First-principles data

rVV10 predicts that C4H16B5NO11 (P1) (remark: doubtful: the cell isn't fully relaxed) has a mean electron effective mass of 0.72 m_e.
PET-OMat-S+D3(BJ) (machine-learned potential) gives FeO4 (I-42m) a shear modulus (Hill average) of 10.81 GPa, a Young's modulus (Hill average) of 22.75 GPa, an elastic constant C11 of 27.24 GPa, an elastic constant C12 of 12.61 GPa, an elastic constant C13 of -15.59 GPa and an elastic constant C33 of 58.86 GPa.
r²SCAN+rVV10 gives FeSi (Pm-3m) (+1.5% biaxial strain in the (111) plane) a volume of 10.3 Å³/atom.
vdW-DF gives Zn3SSeTe (Imm2) a computed band gap of 1.38 eV.
HSE06 gives BaPbO2 (P4/mmm) a computed smallest direct gap of 1.238 eV, a hole mass (harmonic mean over directions) of 0.205 m_e, a shear modulus (Hill average) of 40.46 GPa, a Young's modulus (Hill average) of 104.9 GPa, an elastic constant C11 of 133.7 GPa and an elastic constant C12 of 64.41 GPa.
PBEsol predicts that Pt4GeTe5 (R-3m) (-2.4% biaxial strain in the (11-20) plane) has a density of states within about 0.2 eV of the Fermi level of 0.473 states/eV per atom, an energy relative to the unstrained cell of 13.34 meV/atom and a mean in-plane stress, positive in tension of -4.193 GPa.
PBEsol+D3(BJ) predicts that C2H6Zn (P21/c) has a mean electron effective mass of 1.05 m_e.
PBEsol gives TiCo5 (Cm) (-0.75% biaxial strain in the (010) plane) a longest distance from Ti to its first shell of neighbours of 2.564 Å and a strain normal to the (010) plane of 0.925 %.
GW (G₀W₀@r²SCAN) predicts that Ba2SrZr2TiO9 (P-3m1) has a computed smallest direct gap of 4.511 eV.
r2SCAN predicts that HfSn3O8 (P2) (at 6 GPa) has a longest distance from Sn to its first shell of neighbours of 2.104 Å and a change in volume of -2.834 %.
MACE-MPA-0 (machine-learned potential) gives TaCoPtAl5 (Pmm2) a formation energy of -0.46 eV/atom.
PET-OMat-S (machine-learned potential) predicts that brunogeierite (GeFe2O4) (-1% biaxial strain in the (111) plane) has an energy relative to the unstrained cell of 1.625 meV/atom and a mean in-plane stress, positive in tension of -2.336 GPa.
AM05 predicts that ordered AlSb0.5P0.5 (I-42d) (at 0.5 GPa) has a computed smallest direct gap of 0.755 eV.
PET-MAD-S 1.6 (machine-learned potential) predicts that NbPtCu4 (F-43m) has a bulk modulus of 199 GPa.
HSE06 predicts that CoPt2Ni8 (C2/m) (remark: doubtful: it includes the strain energy of another functional's geometry) has a formation energy of -0.14 eV/atom.
r²SCAN0 gives Ge6SnTe8 (R-3) a computed band gap of 0.91 eV.
PBEsol predicts that Na2SnF6 (P-31m) has a density of 3.733 g/cm³, a mean distance to the nearest neighbour of 2.059 Å, a lattice constant a of 5.491 Å, a lattice constant c of 4.746 Å and a mean distance from the Sn site to its 6 nearest neighbours of 1.992 Å. In experiments on Na2SnF6 (tetragonal), the density is 3.64 g/cm³.
LAK gives ZrTaSnS6 (Cm) (remark: doubtful: it includes the strain energy of another functional's geometry) a formation energy of -1.13 eV/atom.
PBEsol+DMFT predicts that YMnFeSi2 (F222) has a computed band gap of 0.00 eV.
OFR2 predicts that Cr2Pd3Pt5 (Pm) (spins ferromagnetic) has a volume of 14.6 Å³/atom.
r2SCAN gives HfMn2P2 (I4/mmm) a formation energy of -0.69 eV/atom.
HSE06 gives Ni8Zn (I4/mmm) (-1% uniaxial strain along [110]) a net magnetic moment of 0.60 μB/atom.
HSE06 predicts that Ga4Al2N5P (Cm) has a computed smallest direct gap of 1.062 eV and a median energy of the optical transitions of 7.806 eV.
SCAN predicts that α-Zr has a volume of 23.3 Å³/atom. As measured, it has a volume of 23.28 Å³/atom (diffraction).
HSE06 predicts that La4FeCuCo2Ge8 (Cm) (at 2.5 GPa) has a computed band gap of 0.00 eV.
MS-B86bl gives In3Al2B3P8 (P222) (+1% biaxial strain in the (010) plane) a mean electron effective mass of 0.30 m_e.
LDA (VWN) predicts that B1 GaAs has a density of states within about 0.2 eV of the Fermi level of 0.555 states/eV per atom and a mean Fermi velocity of 9.508 10⁵ m/s.
revTPSS predicts that BaSrCuP2 (Cmc21) has a density of states within about 0.2 eV of the Fermi level of 0.588 states/eV per atom.
HSE06 gives SnTe2 (I4/mcm) a computed band gap of 0.00 eV.
SevenNet-l3i5 (machine-learned potential) gives MgHg3Se4 (Pc) a transverse speed of sound in a polycrystal of 1.422 km/s and an elastic Debye temperature of 153.3 K.
WC gives hcp Ru (+1.5% uniaxial strain along [11-20]) a density of states within about 0.2 eV of the Fermi level of 0.817 states/eV per atom, a mean Fermi velocity of 6.419 10⁵ m/s, an energy relative to the unstrained cell of 4.909 meV/atom and a uniaxial stress, positive in tension of 7.498 GPa.
PET-OMat-S (machine-learned potential) predicts that Ni6InSb (P4/mmm) has an elastic constant C44 of 91.60 GPa, a Poisson's ratio (Hill average) of 0.309, a longitudinal speed of sound in a polycrystal of 5.294 km/s, a transverse speed of sound in a polycrystal of 2.782 km/s and an elastic Debye temperature of 394.9 K.